DFT results

| formula | symmetry | system | method | volume [Å³/atom] | expt. |
|---|---|---|---|---|---|
| A15 Nb3Os | Pm-3n | - | r2SCAN | 17.0 | volume = 16.79 Å³/atom (diffraction) |
| ordered Ga0.5Al0.5N | R-3m | - | LDA | 8.7 | - |
| hcp magnesium | P6_3/mmc | (0001) biaxial strain, ε = -3% | PBE | 22.3 | unstrained Mg (P63/mmc): volume = 23.79 Å³/atom (diffraction) |
| TaAl | Pm-3m | - | r2SCAN | 16.5 | - |
| Sc4Bi3Sb | Pm-3m | - | PET-OMAD-S (machine-learned potential) | 25.7 | - |
| WC-type molybdenum monocarbide | - | -0.75% [11-20] uniaxial strain | PBEsol | 10.1 | - |
| layered LCO | R-3m | - | PET-OMAD-S (machine-learned potential) | 7.9 | volume = 8.06 Å³/atom (diffraction) |
| B1 zirconium carbide | - | (001) biaxial strain, ε = +1.5% | LDA | 12.7 | unstrained ZrC (Fm-3m): volume = 12.98 Å³/atom (298 K, diffraction) |
| alpha-sodium azide | - | - | r2SCAN | 13.8 | - |
| ordered Sc0.5Ga0.5N | R-3m | P = 8 GPa | PBEsol | 10.0 | - |
| KTO | Pm-3m | (001) biaxial strain, ε = -2.4% | CHGNet 0.3.0 (machine-learned potential) | 12.6 | unstrained KTaO3 (Pm-3m): volume = 12.69 Å³/atom (298 K, diffraction) |
| YPd2Si2 | I4/mmm | - | MACE-MPA-0 (machine-learned potential) | 17.2 | - |
| WMo2Ru | Fm-3m | - | PBEsol | 15.1 | - |
| Al2PSb | P3m1 | - | r²SCAN+D3(BJ) | 24.4 | - |
| w-BN | P63mc | - | PET-OMat-S (machine-learned potential) | 6.0 | BN (F-43m): volume = 5.91 Å³/atom (diffraction) |
| magnesium metasilicate ilmenite | - | P = 9 GPa | PET-OMAD-S (machine-learned potential) | 8.5 | MgSiO3 (R-3) at ambient pressure: volume = 8.75 Å³/atom (diffraction) |
| ordered Sn0.5Ge0.25Si0.25 | P-4m2 | (001) biaxial strain, ε = +3.6% | SevenNet-l3i5 (machine-learned potential) | 28.9 | - |
| GeCoSi | F-43m | - | LDA | 13.2 | - |
| rutile-type osmium dioxide | - | P = 5 GPa | PBE | 10.7 | OsO2 (P42/mnm) at ambient pressure: volume = 10.75 Å³/atom (diffraction) |
| cubic barium chloride | - | - | LDA | 30.5 | volume = 32.95 Å³/atom (diffraction) |
| lanthanum scandate | P-6m2 | P = 1.5 GPa | PET-OMAD-S (machine-learned potential) | 18.4 | LaScO3 (Pnma) at ambient pressure: volume = 13.31 Å³/atom (diffraction) |
| rock-salt titanium nitride | - | - | r2SCAN | 9.5 | volume = 9.49 Å³/atom (diffraction) |
| SrBi2O6 | P-31m | - | PBEsol | 16.0 | volume = 15.77 Å³/atom (diffraction) |
| zinc-blende ZnSe | F-43m | +2% uniaxial strain along [001] | PBE | 23.9 | unstrained ZnSe (F-43m): volume = 22.55 Å³/atom (diffraction) |
| Pt | Fm-3m | at 10 GPa | WC | 14.6 | Pt (Fm-3m) at ambient pressure: volume = 15.09 Å³/atom (diffraction) |
| NaInSe2 | R-3m | -1.2% biaxial strain in the (0001) plane | PBEsol | 23.3 | unstrained NaInSe2 (R-3m): volume = 23.79 Å³/atom (diffraction) |
| fluorite-type lanthanum dihydride | Fm-3m | (001) biaxial strain, ε = -1% | r2SCAN | 15.0 | unstrained LaH2 (Fm-3m): volume = 15.00 Å³/atom (diffraction) |
| gamma-titanium aluminide | - | P = 15 GPa | EAM (force field) | 15.4 | - |
| C15 ZrMo2 | - | (001) biaxial strain, ε = +1.2% | EAM (force field) | 18.3 | unstrained ZrMo2 (Fd-3m): volume = 18.36 Å³/atom (diffraction) |
| HfZr2NbN4 | P-6m2 | - | r2SCAN | 11.6 | - |
| ordered W0.625Mo0.375 | R32 | - | PET-OMat-S (machine-learned potential) | 16.3 | - |
| strontiofluorite (strontium fluoride) | - | (001) biaxial strain, ε = -1.6% | PET-OMat-S (machine-learned potential) | 16.5 | unstrained SrF2 (Fm-3m): volume = 16.26 Å³/atom (diffraction) |